- body-centered cubic tungsten: GFN1-xTB (tight binding) polycrystalline longitudinal elastic wave velocity vl 5.133 km/s, transverse wave speed cT in a polycrystalline solid 2.805 km/s, Debye characteristic temperature from elastic data 361.6 K; vs experiment: longitudinal speed of sound 5.41 km/s (polycrystal, drawn), transverse speed of sound 2.9 km/s, Debye temperature 315 K (bcc, calorimetric)
- akimotoite (magnesium metasilicate) in R-3, No. 148: PET-OMAD-S (machine-learned potential) volume per atom 9 Å^3/atom; vs experiment: volume 8.75 Å³/atom (diffraction)